{"formula": "CoAgPtNiAl₄", "sg": "Pmm2", "case": "2 + 2 superlattice", "xc": "PBEsol", "volumetric mass density [g cm⁻³]": 8.269, "average nearest-neighbour interatomic distance [Å]": 2.525, "lattice parameter a [Å]": 2.839, "unit-cell edge length b [Å]": 6.444, "unit cell dimension c [Å]": 11.61, "mean nearest-neighbour (NN) distance of platinum for a coordination number of 14 [Å]": 2.812}
{"formula": "SnPbO2", "sg": "Pbcm", "case": "2 + 2 superlattice", "xc": "r2SCAN+rVV10", "volumetric mass density [g cm⁻³]": 7.988, "average nearest-neighbour interatomic distance [Å]": 2.155, "lattice parameter a [Å]": 11.80, "unit-cell edge length b [Å]": 5.518, "unit cell dimension c [Å]": 4.569, "mean nearest-neighbour (NN) distance of lead for a coordination number of 4 [Å]": 2.337}
{"formula": "MoPdCoNiGe₂", "sg": "P4mm", "case": "2 + 2 superlattice", "xc": "r2SCAN", "volumetric mass density [g cm⁻³]": 9.520, "average nearest-neighbour interatomic distance [Å]": 2.410, "lattice parameter a [Å]": 3.640, "unit cell dimension c [Å]": 24.50, "mean nearest-neighbour (NN) distance of nickel for a coordination number of 12 [Å]": 2.591, "mean nearest-neighbour (NN) distance of cobalt for a coordination number of 12 [Å]": 2.562}
{"formula": "CoPdB2", "sg": "P21/c", "case": "2 + 2 superlattice", "xc": "PBEsol", "volumetric mass density [g cm⁻³]": 8.734, "average nearest-neighbour interatomic distance [Å]": 1.967, "lattice parameter a [Å]": 6.176, "unit-cell edge length b [Å]": 4.046, "unit cell dimension c [Å]": 5.690, "lattice angle β of the conventional cell [deg]": 90.23}
{"formula": "YLuAg₂Te₄", "sg": "P3̄m1", "case": "2 + 2 superlattice", "xc": "HSE06", "volumetric mass density [g cm⁻³]": 7.194, "average nearest-neighbour interatomic distance [Å]": 3.051, "lattice parameter a [Å]": 4.330, "unit cell dimension c [Å]": 28.14, "mean nearest-neighbour (NN) distance of lutetium for a coordination number of 6 [Å]": 3.048, "mean nearest-neighbour (NN) distance of yttrium for a coordination number of 6 [Å]": 3.079}
{"formula": "ZnCdAs₄", "sg": "F222", "case": "1 + 1 superlattice", "xc": "PBEsol", "volumetric mass density [g cm⁻³]": 5.822, "average nearest-neighbour interatomic distance [Å]": 2.502, "lattice parameter a [Å]": 4.517, "unit-cell edge length b [Å]": 10.72, "unit cell dimension c [Å]": 11.24, "mean nearest-neighbour (NN) distance of cadmium for a coordination number of 4 [Å]": 2.702}
{"formula": "ScAlTe₂", "sg": "P3̄m1", "case": "4 + 4 superlattice", "xc": "r2SCAN", "volumetric mass density [g cm⁻³]": 5.240, "average nearest-neighbour interatomic distance [Å]": 2.939, "lattice parameter a [Å]": 4.115, "unit cell dimension c [Å]": 28.28, "mean nearest-neighbour (NN) distance of scandium for a coordination number of 6 [Å]": 2.945, "mean nearest-neighbour (NN) distance of aluminum for a coordination number of 6 [Å]": 2.979}
{"formula": "ZrNb2MoS8", "sg": "Cm", "xc": "r2SCAN+D3(BJ)", "volumetric mass density [g cm⁻³]": 4.412, "average nearest-neighbour interatomic distance [Å]": 2.456, "lattice parameter a [Å]": 25.01, "unit-cell edge length b [Å]": 3.350, "unit cell dimension c [Å]": 5.811, "lattice angle β of the conventional cell [deg]": 103.3}
{"formula": "V₁₀PtRh", "sg": "Pmma", "case": "2 + 2 superlattice", "xc": "r2SCAN", "volumetric mass density [g cm⁻³]": 8.408, "average nearest-neighbour interatomic distance [Å]": 2.556, "lattice parameter a [Å]": 4.215, "unit-cell edge length b [Å]": 4.202, "unit cell dimension c [Å]": 18.01, "mean nearest-neighbour (NN) distance of rhodium for a coordination number of 8 [Å]": 2.592}
{"formula": "LiAgP₂", "sg": "Cc", "xc": "PBEsol", "volumetric mass density [g cm⁻³]": 4.312, "average nearest-neighbour interatomic distance [Å]": 2.343, "lattice parameter a [Å]": 6.822, "unit-cell edge length b [Å]": 8.881, "unit cell dimension c [Å]": 5.406, "lattice angle β of the conventional cell [deg]": 123.8}
{"formula": "CrPt", "sg": "P4/mmm", "xc": "PBEsol", "volumetric mass density [g cm⁻³]": 15.55, "average nearest-neighbour interatomic distance [Å]": 2.633, "lattice parameter a [Å]": 2.633, "unit cell dimension c [Å]": 3.807, "mean nearest-neighbour (NN) distance of chromium for a coordination number of 12 [Å]": 2.652}
{"formula": "cubic Laves phase GdAl₂", "xc": "PBEsol", "volumetric mass density [g cm⁻³]": 5.840, "average nearest-neighbour interatomic distance [Å]": 2.928, "lattice parameter a [Å]": 7.832, "mean nearest-neighbour (NN) distance of gadolinium for a coordination number of 16 [Å]": 3.283, "measured": "density = 5.689 g/cm³ (X-ray density), a = 7.903 Å (MgCu2 type (C15), X-ray diffraction)"}
{"formula": "ErIrGe₃", "sg": "I4mm", "xc": "PBEsol", "volumetric mass density [g cm⁻³]": 10.20, "average nearest-neighbour interatomic distance [Å]": 2.545, "lattice parameter a [Å]": 4.337, "unit cell dimension c [Å]": 9.993, "mean nearest-neighbour (NN) distance of germanium for a coordination number of 4 [Å]": 2.562}
{"formula": "AgIn₃SbAsSe₂", "sg": "Pm", "case": "2 + 2 superlattice", "xc": "r2SCAN", "volumetric mass density [g cm⁻³]": 5.592, "average nearest-neighbour interatomic distance [Å]": 2.664, "lattice parameter a [Å]": 8.809, "unit-cell edge length b [Å]": 4.393, "unit cell dimension c [Å]": 12.38, "lattice angle β of the conventional cell [deg]": 90.05}
{"formula": "TaMoRh2", "sg": "P4/mmm", "case": "1 + 1 superlattice", "xc": "r2SCAN", "volumetric mass density [g cm⁻³]": 13.27, "average nearest-neighbour interatomic distance [Å]": 2.750, "lattice parameter a [Å]": 2.789, "unit cell dimension c [Å]": 7.765, "mean nearest-neighbour (NN) distance of tantalum for a coordination number of 12 [Å]": 2.795, "mean nearest-neighbour (NN) distance of molybdenum for a coordination number of 12 [Å]": 2.754}
{"formula": "wurtzite GaAs", "sg": "P63mc", "xc": "HSE06", "volumetric mass density [g cm⁻³]": 5.236, "average nearest-neighbour interatomic distance [Å]": 2.458, "lattice parameter a [Å]": 4.007, "unit cell dimension c [Å]": 6.600, "mean nearest-neighbour (NN) distance of arsenic for a coordination number of 4 [Å]": 2.461, "measured": "a = 3.989, c = 6.564 Å (powder); GaAs (F-43m): density = 5.31 g/cm³ (crystalline)"}
{"formula": "CoNiAlSi2", "sg": "P2/c", "case": "2 + 2 superlattice", "xc": "r2SCAN", "volumetric mass density [g cm⁻³]": 5.439, "average nearest-neighbour interatomic distance [Å]": 2.265, "lattice parameter a [Å]": 4.560, "unit-cell edge length b [Å]": 7.886, "unit cell dimension c [Å]": 6.818, "lattice angle β of the conventional cell [deg]": 90.08}
{"formula": "BaSrMgZnN", "sg": "Pmm2", "case": "2 + 2 superlattice", "xc": "r2SCAN", "volumetric mass density [g cm⁻³]": 4.229, "average nearest-neighbour interatomic distance [Å]": 2.620, "lattice parameter a [Å]": 4.135, "unit-cell edge length b [Å]": 5.598, "unit cell dimension c [Å]": 11.15, "mean nearest-neighbour (NN) distance of barium for a coordination number of 2 [Å]": 2.862}
{"formula": "Cd₅Y", "sg": "Cmmm", "xc": "r2SCAN", "volumetric mass density [g cm⁻³]": 7.908, "average nearest-neighbour interatomic distance [Å]": 3.067, "lattice parameter a [Å]": 4.549, "unit-cell edge length b [Å]": 12.86, "unit cell dimension c [Å]": 4.674, "mean nearest-neighbour (NN) distance of cadmium for a coordination number of 12 [Å]": 3.181}
{"formula": "MoO₂", "sg": "R3m", "xc": "r2SCAN+rVV10", "volumetric mass density [g cm⁻³]": 6.335, "average nearest-neighbour interatomic distance [Å]": 2.029, "lattice parameter a [Å]": 2.810, "unit cell dimension c [Å]": 14.71, "mean nearest-neighbour (NN) distance of molybdenum for a coordination number of 6 [Å]": 2.029, "measured": "MoO2 (monoclinic, P21/c): density = 6.34 g/cm³"}
{"formula": "PTeS₂", "sg": "P1", "xc": "PBEsol", "volumetric mass density [g cm⁻³]": 3.178, "average nearest-neighbour interatomic distance [Å]": 2.205, "lattice parameter a [Å]": 4.801, "unit-cell edge length b [Å]": 6.035, "unit cell dimension c [Å]": 8.858, "mean nearest-neighbour (NN) distance of phosphorus for a coordination number of 3 [Å]": 2.142}
{"formula": "ScGaN₂", "sg": "Pmc2₁", "xc": "PBEsol", "volumetric mass density [g cm⁻³]": 4.673, "average nearest-neighbour interatomic distance [Å]": 1.978, "lattice parameter a [Å]": 3.351, "unit-cell edge length b [Å]": 5.921, "unit cell dimension c [Å]": 5.111, "mean nearest-neighbour (NN) distance of gallium for a coordination number of 4 [Å]": 1.967}
{"formula": "KNaNb₂O₆", "sg": "P4/mmm", "case": "1 + 1 superlattice", "xc": "HSE06", "volumetric mass density [g cm⁻³]": 4.615, "average nearest-neighbour interatomic distance [Å]": 2.140, "lattice parameter a [Å]": 5.594, "unit cell dimension c [Å]": 3.954, "mean nearest-neighbour (NN) distance of potassium for a coordination number of 12 [Å]": 2.805, "mean nearest-neighbour (NN) distance of sodium for a coordination number of 12 [Å]": 2.788, "measured": "K0.5Na0.5NbO3 (alloy, monoclinic perovskite): density = 4.54 g/cm³ (ceramic, X-ray density, X-ray diffraction)"}
{"formula": "TaNiP", "sg": "Pnma", "xc": "r2SCAN", "volumetric mass density [g cm⁻³]": 11.74, "average nearest-neighbour interatomic distance [Å]": 2.371, "lattice parameter a [Å]": 6.085, "unit-cell edge length b [Å]": 3.561, "unit cell dimension c [Å]": 7.063, "mean nearest-neighbour (NN) distance of nickel for a coordination number of 12 [Å]": 2.622}